Computed values

[PBEsol+DMFT] Al2Ru3Si (Cmmm, no. 65), +3% biaxial strain parallel to (100): calculated E_g = 0.00 eV
[HSE06] CrCa2P3 (P-1, no. 2), -3% biaxial strain parallel to (001), zero out-of-plane strain: average DOS within approximately ±0.4 eV of the Fermi level = 0.187 states/eV per atom, energy difference ΔE with respect to the unstrained lattice = 15.04 meV atom⁻¹, average in-plane stress (σ_xx + σ_yy)/2 (tensile > 0) = -4.166 GPa
[MACE-MPA-0 (machine-learned potential)] ZnRu2Mn (Fm-3m, no. 225) (remark: not the ground state): formation enthalpy = 0.01 eV/atom
[PBEsol] LuYTl6 (P4/mmm), +3% shear strain between [100] and [001]: calculated E_g = 0.00 eV
[PBEsol] GaAu3 (Immm, no. 71): average DOS within approximately ±0.2 eV of the Fermi level = 0.232 states/eV per atom, average Fermi velocity = 8.624 10⁵ m/s
[MACE-MPA-0 (machine-learned potential)] CrVB4 (Pmma, no. 51): incompressibility = 280 GPa
[rev-vdW-DF2] CoTi (Pm-3m, no. 221), +2% biaxial strain parallel to (110): average DOS within approximately ±0.2 eV of the Fermi level = 1.220 states/eV per atom, average Fermi velocity = 3.129 10⁵ m/s, spin polarization near the Fermi level = 7.68 %, largest local magnetic moment (spin contribution) = 0.666 Bohr magnetons
[HSE06] NiMgGe2 (Cmcm, no. 63): lowest zone-center optical phonon frequency (negative if imaginary) = 57.37 1/cm
[PBEsol] L12 Co3Ti, +2.4% [111] uniaxial strain (remark: doubtful): mean transverse strain ε_trans = -0.541 %
[rev-vdW-DF2] WTiMo2Te8 (Imm2): formation enthalpy = -0.27 eV/atom
[MEAM (force field)] L12 Pt3Fe, +1.6% biaxial strain parallel to (001) (remark: not the ground state): energy difference ΔE with respect to the unstrained lattice = 4.673 meV atom⁻¹, average in-plane stress (σ_xx + σ_yy)/2 (tensile > 0) = 3.126 GPa
[r2SCAN] Pb2BaTe3 (P-3m1, no. 164): incompressibility = 38 GPa
[r2SCAN] CdSrS2O8 (R-3, no. 148): calculated E_g = 5.23 eV
[r2SCAN] WMo2Si2C5 (P3m1): formation enthalpy = 0.26 eV/atom
[PET-MAD-S 1.6 (machine-learned potential)] SnPbTe2 (P4/mmm, no. 123), -1.5% biaxial strain parallel to (001): energy difference ΔE with respect to the unstrained lattice = 5.295 meV atom⁻¹, average in-plane stress (σ_xx + σ_yy)/2 (tensile > 0) = -1.768 GPa
[r2SCAN] Ni9AlSn2 (I4/mmm), I4/mmm order with 67% unlike pairs (remark: doubtful: the cells may be in different spin or electronic states, so their differences needn't come from the stated change): relative energy vs. P4/mmm ordering = 5.506 meV atom⁻¹
[r2SCAN] YUO4 (P4/mmm): average volume per atom = 12.6 A^3/atom
[MACE-MPA-0 (machine-learned potential)] distrontium iridium tetroxide (Sr2IrO4) (P4/mmm, no. 123), -1% biaxial strain parallel to (100): average volume per atom = 16.5 A^3/atom [lab value: unstrained Sr2IrO4 (I41/acd): volume 13.89 Å³/atom (diffraction)]
[HLE17] CaMgPH (R-3m): conduction-band effective mass = 0.59 m0
[rSCAN] RaAgSH (P4/nmm): calculated E_g = 1.81 eV
[HSE06] monoclinic Y2O3 (C2/m), +4.5% biaxial strain in the (010) plane, other dimensions held: calculated E_g = 5.42 eV [lab value: unstrained Y2O3 (cubic, Ia-3): band gap 5.6 eV]
[HSE06] copper(II) phosphide (Cu3P2) (P4_2/nmc, no. 137): calculated E_g = 0.00 eV
[LDA] AlCsS2 (C2/c, no. 15): average volume per atom = 28.1 A^3/atom
[r2SCAN] Cu2HPS4 (P1, no. 1) (remark: doubtful): orientationally averaged effective hole mass (harmonic average) = 0.699 m0